Ti7FeK3O17 (Cm, No. 8) | DFT-r2SCAN | total magnetic moment per atom 0.18 μB per atom
InGaAl2S6 (R3) | DFT-PBEsol | hole effective mass m_h* harmonically averaged over directions 0.625 m₀
CoNi3SiPb3 (Pm) | DFT-PBEsol | theoretical density 10.97 g/cm^3 | mean nearest-neighbour distance 2.411 Å | lattice parameter along the a axis 6.036 Å | b 3.536 Å | unit-cell parameter c 6.277 Å | lattice parameter β (conventional cell) 92.05 °
Mg2Cd4SeS5 (P3m1, No. 156) | DFT-PBEsol | lowest ω_opt(Γ) (< 0 if imaginary) 24.59 cm^-1
Cu3Au-type Ni3Pt, at a pressure of 2 GPa | DFT-PBEsol | total magnetic moment per atom 0.59 μB per atom [expt.: Ni3Pt (Cu3Au type (L1_2), ordered, Pm-3m) at ambient pressure: saturation moment per atom = 0.38 μB (annealed, ordered; extrapolated to 0 K)]
Sn2CSi2 (R3m, No. 160) | SevenNet-0 (machine-learned potential) | volume per atom 20.8 Å³ per atom
Ti2ZrPb3O9 (Pmm2, No. 25), -2% (100) biaxial strain | PET-MAD-S 1.6 (machine-learned potential) | volume per atom 13.2 Å³ per atom
SnGe (P63mc) | SevenNet-l3i5 (machine-learned potential) | volume per atom 29.1 Å³ per atom
ordered Mg0.5Zn0.5O (P3m1, No. 156), -0.5% (0001) biaxial strain | DFT-PBE | lattice parameter along the a axis 3.281 Å | unit-cell parameter c 10.49 Å | theoretical density 4.133 g/cm^3 | mean nearest-neighbour distance 1.992 Å | min. Zn–1NN distance 1.998 Å | longest Zn–X distance (X = first-shell neighbor) 2.017 Å
MgO (P42/mnm) | PET-OMat-S (machine-learned potential) | volume per atom 12.8 Å³ per atom [expt.: MgO (Fm-3m): volume = 9.33 Å³/atom (diffraction)]
PbGe3Te4 (Cm, No. 8) | DFT-PBE (remark: doubtful: it includes the strain energy of another functional's geometry) | ΔH_f -0.14 eV atom⁻¹
HfC (R3m) | DFT-PBE | volume per atom 15.9 Å³ per atom